## Li2MnSnS4 in Pc
r²SCAN+rVV10 results
volume: 21.8 A^3/atom

## HfNb4 in C2/m
DFT (PBEsol) results
volume: 18.2 A^3/atom

## LaAl2Si2 in P-3m1
BEEF-vdW results
volume: 21.8 A^3/atom

## Ga2Zr6SO in Fm-3m
DFT (PBEsol) results
volume: 18.9 A^3/atom

## Cu2TlIn5P4S4 in I-42m
DFT (PBEsol) results
volume: 23.2 A^3/atom

## Re5Fe3 in Cmmm
DFT (PBEsol) results
volume: 12.9 A^3/atom

## BaIrRhP2 in I-4m2
DFT (PBEsol) results
volume: 19.3 A^3/atom

## Li2MnAlO4 in Pmn21
PET-OMat-S (machine-learned potential) results
volume: 10.8 A^3/atom

## CuCN2 in R-3m, ε_[0001] = -3%, uniaxial
TM results
volume: 10.0 A^3/atom
experimental value: unstrained CuCN2 (Cmcm): volume = 10.86 Å³/atom (diffraction)

## RuVCoGa in F-43m
r2SCAN meta-GGA results
volume: 12.7 A^3/atom

## YIn2Ga2As5 in Immm
r2SCAN meta-GGA results
volume: 21.9 A^3/atom

## Sb4Te3 in R-3m, under biaxial strain of -0.75% in the (0001) plane
SevenNet-l3i5+D3(BJ) (machine-learned potential) results
volume: 30.9 A^3/atom
experimental value: unstrained Sb4Te3 (R-3m): volume = 31.50 Å³/atom (293 K, diffraction)

## TiIr in P4/mmm, -1.6% uniaxial strain along [110]
DFT (PBEsol) results
volume: 14.5 A^3/atom
experimental value: unstrained TiIr (P4/mmm): volume = 15.21 Å³/atom (diffraction)

## FeC4O4 in Ibam, -1% uniaxial strain along [100]
rev-vdW-DF2 results
volume: 13.9 A^3/atom

## CdNb2O6 in C2/m
DFT-LDA results
volume: 12.8 A^3/atom

## Rb2LaSbTe3S in Pm
r²SCAN+D3(BJ)+SOC results
volume: 36.8 A^3/atom

## Ru2As3Bi in Pm
DFT (PBEsol) results
volume: 18.3 A^3/atom

## L12 ZrPt3 in Pm-3m
DFT-LDA results
volume: 15.8 A^3/atom
experimental value: volume = 15.88 Å³/atom (diffraction)

## Pt7Ag in Fm-3m
r²SCAN+rVV10 results
volume: 15.2 A^3/atom

## MgAgAlSe3 in Cm, ε_[010] = -3%, uniaxial
PET-OMat-S (machine-learned potential) results
volume: 25.6 A^3/atom

## rock-salt InP in Fm-3m, ε_[110] = +1.6%, uniaxial
DFT-LDA results
volume: 20.3 A^3/atom
experimental value: unstrained InP (F-43m): volume = 25.03 Å³/atom (diffraction)

## Pt5NiZn4 in P4/mmm
WC results
volume: 13.8 A^3/atom

## MgPb4SSe4 in I4/m, at 3 GPa
BEEF-vdW results
volume: 26.9 A^3/atom

## BiS2 in C2/m, ε_[001] = +1.6%, uniaxial
CHGNet 0.3.0+D3(BJ) (machine-learned potential) results
remark: doubtful: it relaxed to a cell whose proportions differ from the given one's by over 8%
volume: 22.2 A^3/atom

## ordered Cd0.6Hg0.4Se in Imm2
DFT (PBEsol) results
volume: 28.5 A^3/atom

## C10H4F2O2Te in Pnma
r²SCAN+D3(BJ) results
volume: 12.2 A^3/atom

## Co2Al5 in P63/mmc, +1.6% biaxial strain in the (11-20) plane
r2SCAN meta-GGA results
volume: 13.7 A^3/atom
experimental value: unstrained Co2Al5 (P63/mmc): volume = 13.67 Å³/atom (diffraction)

## ZrNbN in P4/nmm
optB86b-vdW results
volume: 14.4 A^3/atom

## NaAgBaFeV2O8 in P3m1, under biaxial strain of -1% in the (0001) plane
HSE06 hybrid DFT results
volume: 13.0 A^3/atom

## Sr2MnReO6 in Fm-3m
BEEF-vdW results
remark: doubtful
volume: 12.9 A^3/atom

## Ruddlesden–Popper Sr3Ti2O7, under biaxial strain of -3% in the (110) plane
r2SCAN meta-GGA results
volume: 12.4 A^3/atom
experimental value: unstrained Sr3Ti2O7 (I4/mmm): volume = 12.92 Å³/atom (diffraction)

## AuAsSe in P2_1/m
PET-OMat-S (machine-learned potential) results
volume: 21.1 A^3/atom